{"formula": "alpha-Ti", "sg": "P63/mmc", "case": "-0.5% biaxial strain in the (0001) plane", "xc": "MEAM (force field)", "atomic volume [Å^3/atom]": 17.2, "measured": "unstrained Ti (P63/mmc): volume 17.66 Å³/atom (diffraction)"}
{"formula": "monoclinic In₂GaAl₃N₆", "sg": "No. 8", "case": "+0.75% biaxial strain in the (001) plane", "xc": "PBEsol", "atomic volume [Å^3/atom]": 12.2}
{"formula": "Ba2ZrPbO6", "sg": "P4/mmm", "xc": "HSE06@PBE", "calculated min. direct gap [eV]": 3.586}
{"formula": "trigonal W₃NbS₄Te₄", "sg": "No. 156", "xc": "r2SCAN+D3(BJ)", "remark": "doubtful", "average DOS within approximately ±0.4 eV of the Fermi level [states/eV per atom]": 0.233}
{"formula": "orthorhombic GeSiO₄", "sg": "No. 18", "case": "at 2 GPa", "xc": "rigid-ion Morse (force field)", "atomic volume [Å^3/atom]": 8.8}
{"formula": "orthorhombic AlB₃N₄", "sg": "No. 44", "case": "at 8 GPa", "xc": "PBE+D3(BJ)", "unit cell dimension a [Å]": 2.613, "b lattice parameter [Å]": 11.59, "c-axis length [Å]": 4.677, "calculated density [g/cm3]": 2.707, "⟨dNN⟩ [Å]": 1.488, "minimum first-shell distance around Al [Å]": 1.652}
{"formula": "Al6N5P", "sg": "Cm", "xc": "r2SCAN+D3(BJ)", "remark": "doubtful", "harmonic average of the effective mass of holes over crystal directions [m₀]": 0.403}
{"formula": "rhombohedral ErTlTe₂", "sg": "No. 166", "xc": "PBEsol", "largest local spin magnetic moment μ_spin [Bohr magnetons]": 2.587}
{"formula": "tetragonal BaCaTi₂O₆", "sg": "No. 99", "case": "-1% uniaxial strain along [110]", "xc": "rigid-ion Morse (force field)", "remark": "doubtful: it relaxed to a cell whose proportions differ from the given one's by over 8%", "atomic volume [Å^3/atom]": 12.1}
{"formula": "InGaSSe", "sg": "P3m1", "case": "+1.5% biaxial strain in the (0001) plane", "xc": "PET-OMat-S+D3(BJ) (machine-learned potential)", "atomic volume [Å^3/atom]": 25.9}
{"formula": "Ga2Pb", "sg": "Fd-3m", "xc": "PET-OMat-S (machine-learned potential)", "bulk modulus [GPa]": 37}
{"formula": "hexagonal Mg₂Bi", "sg": "No. 187", "xc": "PBE+D3(BJ)+SOC", "remark": "doubtful: it includes the strain energy of another functional's geometry", "enthalpy of formation [eV/atom]": 0.01}
{"formula": "orthorhombic NaLa₄NiO₈", "sg": "No. 65", "xc": "PBE+U", "largest local spin magnetic moment μ_spin [Bohr magnetons]": 0.990}
{"formula": "Pb2AlTaO6", "sg": "P4/mmm", "xc": "PBE", "atomic volume [Å^3/atom]": 12.6}
{"formula": "orthorhombic NaLaTi₂O₆ (sodium lanthanum titanate)", "sg": "No. 38", "case": "-2.4% biaxial strain in the (010) plane", "xc": "PBE", "remark": "doubtful", "me* [m₀]": 0.58}
{"formula": "trigonal GeSi₃O₈", "sg": "No. 143", "xc": "MACE-MPA-0 (machine-learned potential)", "atomic volume [Å^3/atom]": 16.8}
{"formula": "CuPt-ordered Ga2PAs", "sg": "R3m", "case": "+0.75% biaxial strain in the (0001) plane", "xc": "PBE", "wavenumber of the lowest-lying optical phonon at the Brillouin zone centre (negative if imaginary) [1/cm]": 69.54}
{"formula": "4H-silicon carbide", "case": "-1.2% biaxial strain in the (0001) plane", "xc": "WC", "strain-induced change in total energy [meV per atom]": 6.400, "half-trace of the in-plane stress tensor (compression negative) [GPa]": -7.563}
{"formula": "hexagonal ScCr₃ZnO₈", "sg": "No. 186", "xc": "PBE+U", "net magnetic moment μ [μB per atom]": 0.54}
{"formula": "AlBN₂", "case": "freestanding sheet", "xc": "RPBE+D3", "E_vac − E_CBM [eV]": 1.90}
{"formula": "tetragonal Al₂AsBi", "sg": "No. 115", "case": "on the lattice of Al2AsSb", "xc": "PBE", "bulk modulus [GPa]": 62}
{"formula": "CuPt-ordered GaAlAs₂", "xc": "PBEsol", "bulk modulus [GPa]": 71}
{"formula": "RhCuAl4", "sg": "I422", "case": "+1% uniaxial strain along [110]", "xc": "PBE", "⟨ε⊥⟩ [%]": -0.313}
{"formula": "rhombohedral ZrSi₂N₄", "sg": "No. 160", "case": "+3.6% biaxial strain in the (0001) plane, other dimensions held", "xc": "PBEsol", "strain-induced change in total energy [meV per atom]": 41.52, "half-trace of the in-plane stress tensor (compression negative) [GPa]": 16.15}